## monoclinic TlRbSb2S4 (space group C2, No. 5)
MACE-MPA-0 (machine-learned potential) results
remark: doubtful: it relaxed to a cell whose proportions differ from the given one's by over 8%
volume: 33.2 Å³ per atom

## monoclinic ZrSnNa2S4 (space group P2/m, No. 10)
SevenNet-l3i5 (machine-learned potential) results
volume: 22.8 Å³ per atom

## CoNiAgIr (space group Pmm2), -1% uniaxial strain along [010]
GGA-PBEsol results
volume: 13.1 Å³ per atom

## B2 MgAu (space group Pm-3m, No. 221), +1.5% biaxial strain in the (001) plane
WC results
volume: 17.8 Å³ per atom
experiment: unstrained MgAu (Pm-3m): volume 17.31 Å³/atom (diffraction)

## orthorhombic Fe4Eu2AsP3 (space group Amm2, No. 38)
GGA-PBEsol results
volume: 14.7 Å³ per atom

## CdRh2In (space group Fm-3m)
SG4 results
volume: 16.1 Å³ per atom

## orthorhombic YSmO2Br2 (space group Imma, No. 74), -1% biaxial strain in the (001) plane
rVV10 results
volume: 20.8 Å³ per atom

## Ga2AlPAs2 (space group I-4m2), at 1 GPa
PET-OMat-S (machine-learned potential) results
volume: 22.4 Å³ per atom

## rhombohedral In4Te3 (space group R-3m, No. 166)
GGA-PBEsol results
volume: 29.5 Å³ per atom
experiment: In4Te3 (Pnnm): volume 31.62 Å³/atom (diffraction)

## CsKPbF6 (space group P3m1), -2% biaxial strain in the (0001) plane
GGA-PBEsol results
volume: 17.9 Å³ per atom

## tetragonal VNa2KO4 (space group I-42m, No. 121)
GGA-PBEsol results
volume: 15.0 Å³ per atom

## Pd4PtAg4 (space group I4/mmm), -1% uniaxial strain along [001]
PET-OMat-S (machine-learned potential) results
volume: 16.3 Å³ per atom

## In2AlGaS4 (space group C2)
GGA-PBEsol results
volume: 25.8 Å³ per atom

## trigonal AlAsSiSe (space group P3m1, No. 156)
PBEsol+D3(BJ) results
volume: 22.4 Å³ per atom

## double perovskite Sr2AlTaO6 (space group Fm-3m), +1.2% uniaxial strain along [001]
GGA-PBEsol results
volume: 11.8 Å³ per atom

## orthorhombic SnCu2S3 (space group Imm2, No. 44), +2% biaxial strain in the (001) plane
MACE-MPA-0 (machine-learned potential) results
volume: 20.6 Å³ per atom
experiment: unstrained SnCu2S3 (Cc): volume 20.11 Å³/atom (diffraction)

## cubic Ni4PdMn (space group F-43m, No. 216)
mBEEF results
remark: doubtful
volume: 12.0 Å³ per atom

## tetragonal TlCs2Cl5 (space group I4mm, No. 107)
GGA-PBEsol results
volume: 35.8 Å³ per atom
experiment: TlCs2Cl5 (Pnma): volume 32.49 Å³/atom (diffraction)

## monoclinic AuSrO2 (space group C2/m, No. 12)
rVV10 results
volume: 16.3 Å³ per atom

## rhombohedral ordered Sn0.25Ge0.75 (space group R-3m, No. 166), +1% uniaxial strain along [11-20]
r2SCAN meta-GGA results
volume: 26.0 Å³ per atom

## Mg3La2 (space group C2/m)
PET-MAD-S 1.6 (machine-learned potential) results
remark: doubtful: the cells may differ in a second way, such as a distortion that only some of them made, so their differences needn't come from the stated change
volume: 28.4 Å³ per atom

## orthorhombic Ag5Pd (space group Cmmm, No. 65), +1.6% biaxial strain in the (100) plane
r2SCAN meta-GGA results
volume: 17.0 Å³ per atom

## trigonal Rb2KCsTe2 (space group P-3m1, No. 164)
DFT-LDA results
volume: 38.5 Å³ per atom

## monoclinic Mg3BeSeTeS2 (space group Cm, No. 8)
PET-OMat-S+D3(BJ) (machine-learned potential) results
volume: 23.1 Å³ per atom